{"compound": "ordered Sn0.25Si0.75", "space_group": "P-4m2", "method": "PET-OMAD-S (machine-learned potential)", "volume [Å³ per atom]": 23}
{"compound": "ordered PtS0.25SeTe0.75", "space_group": "P3m1", "method": "PBE+D3(BJ)", "lattice constant a [Å]": 3.860, "lattice constant c [Å]": 19.42}
{"compound": "(10-11)-oriented Mg2CaSb2 surface", "space_group": "P-3m1", "system": "17.7 Å film", "method": "rSCAN", "ionization potential [eV]": 5.2}
{"compound": "TiS2", "space_group": "P63/mmc", "method": "LDA", "volume [Å³ per atom]": 18, "observed": "TiS2 (C2/m): volume = 39.12 Å³/atom (diffraction)"}